Computed values

crystal	space group	system	experiment	method	remark	result
Li4CrO5	P-1	-	-	r²SCAN+rVV10	-	net spin moment 0.0 μB/atom
hafnium mononitride(10-10)	P6_3/mmc	slab: large	-	DFT-r2SCAN	-	DFT-r2SCAN adsorption energy of atomic oxygen -2.846 eV
Ag3AuS2	R-3m	-	Ag3AuS2 (P4132): volume 19.13 Å³/atom (diffraction)	DFT-r2SCAN	-	volume 25 Å^3/atom
Gd3Si2O8Br	Ima2	-	-	r²SCAN+U, at the ground state's structure	-	estimated energy of the trivalent cerium 5d state below the bottom of the conduction band -0.13 eV
HfZr4C4	I4/m	-	-	DFT-r2SCAN	-	volume 14 Å^3/atom
LiCaAs	Pnma	-	-	DFT-HSE06	-	ΔH_f -1.2 eV per atom
CaY16Zn7S32(100)	P-43m	-	-	DFT-r2SCAN	-	ionization energy 5.6 eV
Cr8Hf7VF48	I4/mmm	-	-	r²SCAN+U	-	volume 17 Å^3/atom
zinc-blende beryllium sulphide	F-43m	arsenic atom occupying a sulfur lattice site (As_S)	-	r²SCAN, against HSE06's band edges	-	donor depth below E_c 3.52 eV; acceptor transition level relative to the valence band maximum 1.70 eV; deepest defect transition level, from the nearer of the VBM and CBM 1.70 eV
CrAl31Bi16Sb16	C2	-	-	r²SCAN+rVV10	-	volume 30 Å^3/atom
SrCdAl3(112)	I-4m2	-	-	DFT-r2SCAN	-	WF 3.9 eV
Sb8Te9	R-3m	-	volume 31.85 Å³/atom (293 K, diffraction)	DFT-r2SCAN	-	volume 34 Å^3/atom
Hf2ZrN4	Cmcm	-	-	the study of doping limits (r²SCAN, against HSE06's band edges)	-	upper limit of the Fermi level under n-type doping, measured down from the CBM -1.49 eV; p-type doping limit relative to the valence band maximum 0.37 eV; minimum of the electron and hole doping limits -1.49 eV
Gd2WO6	P212121	-	Gd2WO6 (C2/c): formation enthalpy -2824 kJ/mol	r²SCAN+U	-	ΔH_f -3.2 eV per atom
Zn3SeS2	Cc	-	-	DD-r²SCANH with spin-orbit coupling	-	offset of the lowest direct gap above the band gap computed with DD-r²SCANH 0.00 eV
Ti2GeO6	Ibam	-	-	r²SCAN+rVV10	-	volumetric mass density 3.09 g cm⁻³; energy relative to the most stable decomposition products 172 meV per atom; atomization energy per atom 6.16 eV per atom
La10Sn4O3	I4/mmm	-	-	DFT-r2SCAN	-	shear modulus G 32 GPa; elastic modulus 84 GPa
Cu2HgGeTe2S2(012)	Fmm2	-	-	DFT-r2SCAN	-	surface energy γ 0.3 J/m²
diplatinum silicide(21-31)	P-62m	-	-	DFT-r2SCAN	-	surface energy γ 1.5 J/m²
NiSn(BO3)2(01-12)	R-3	-	-	r²SCAN+U	-	surface energy γ 1.2 J/m²
14H-silicon carbide(10-10)	P3m1	-	SiC (phase not stated): mean surface energy 2.8 J/m² (ceramic)	DFT-r2SCAN	may be polar	surface energy γ 3.8 J/m²
CoNi3Si8	Pm-3m	-	-	DFT-r2SCAN	-	average vacancy-set energy 1.52 eV
AuCu3-type YPt3(111)	-	-	-	DFT-r2SCAN	-	WF 4.3 eV
LiRhBi2	Cmcm	-	-	DFT-r2SCAN	-	shear modulus G 12 GPa; elastic modulus 34 GPa